{"compound": "C₆H₁₂O₄·H₂O", "space_group": "C2, monoclinic", "method": "r2SCAN + spin-orbit coupling", "spin splitting ΔEVB [meV]": 0.00, "SOC-induced conduction-band spin splitting [meV]": 0.00}
{"compound": "Au₂GaLa", "space_group": "P6₃/mmc, hexagonal", "method": "r²SCAN", "spectral reflectance R(λ) at 450 nm [%]": 42, "spectral reflectance R(λ) at 550 nm [%]": 47, "spectral reflectance R(λ) at 633 nm [%]": 49, "spectral reflectance R(λ) at 650 nm [%]": 49}
{"compound": "KCO2N3", "space_group": "P21/c", "method": "r2SCAN shifted to the HSE06 gap", "direct-transition absorption onset at α = 1 × 10⁴ cm⁻¹ [eV]": 4.79, "calculated onset energy in excess of the band gap Eg [eV]": 0.07, "direct-transition absorption onset at α = 10 × 10⁴ cm⁻¹ [eV]": 4.85, "α_direct at λ = 589 nm [per μm]": 0.00, "maximum theoretical PV efficiency for a 0.5-micrometer-thick absorber (direct absorption only) [%]": 0.0}
{"compound": "C₄S₆", "space_group": "P2₁/c, monoclinic", "method": "r2SCAN+rVV10", "number of electrons in occupied 2p states per C atom": 3.1, "number of electrons in occupied 3p states per S atom": 3.9, "VBM-referenced center of mass of the occupied S 3p partial DOS [eV]": -3.82}
{"compound": "Pt3Cu5", "space_group": "Cmmm", "method": "r²SCAN", "bare plasma frequency ωpl [eV]": 5.98, "rms band velocity at the Fermi level [×10⁵ m/s]": 6.37, "ρ·λ [×10⁻¹⁶ Ω m²]": 9.43, "plasma frequency along the direction where it is lowest [eV]": 5.66, "max. plasma freq. [eV]": 6.50, "ρλ product along the best axis [×10⁻¹⁶ Ω m²]": 8.15}
{"compound": "AsCa₂O₇P", "space_group": "Cm, monoclinic", "method": "r2SCAN shifted to the HSE06 gap", "static index of refraction (electronic only)": 1.65, "ε∞": 2.71, "real refractive index (589 nm)": 1.66, "birefringence in the long-wavelength limit": 0.023, "birefringence at 589 nm": 0.024, "Abbe number (νd)": 65}
{"compound": "Ba₂CoGa₆Ir", "space_group": "R3̄m, rhombohedral", "method": "r²SCAN", "average QTAIM charge of Ba [e]": 1.13, "average QTAIM charge of Co [e]": -0.62, "average QTAIM charge of Ir [e]": -1.41, "average QTAIM charge of Ga [e]": -0.04}
{"compound": "wolframite-type MnMoO4", "space_group": "P2/c", "method": "r2SCAN+U", "average volume per atom [Å3/atom]": 11.4, "observed": "MnMoO4 (C2/m): volume 14.23 Å³/atom (diffraction)"}
{"compound": "Hf4Fe2Al5", "space_group": "P2/m", "method": "r²SCAN", "E_form [eV per atom]": -0.29}
{"compound": "CaS₄SiSr", "space_group": "Ama2, orthorhombic", "method": "r²SCAN", "E_form [eV per atom]": -1.77}
{"compound": "CdLiNaTe₂", "space_group": "P3m1, trigonal", "method": "r2SCAN+rVV10 shifted to the HSE06 gap", "refractive index at 589 nm (E ⊥ c)": 2.73, "refractive index at 589 nm for light polarized along c": 2.78}
{"compound": "Cs2Mo7O22", "space_group": "C2/c", "method": "r²SCAN", "energy above hull (E_hull) [meV/atom]": 4, "E_coh per atom [eV per atom]": 5.47, "volumetric mass density [g/cm3]": 4.37}